Computed values

compound  space group  method  average volume per atom [Å^3/atom]  experiment
monoclinic Ge1 Li2 O3  #9  optB88-vdW  11.0  Ge1 Li2 O3 (Cmc21): volume = 10.66 Å³/atom (diffraction)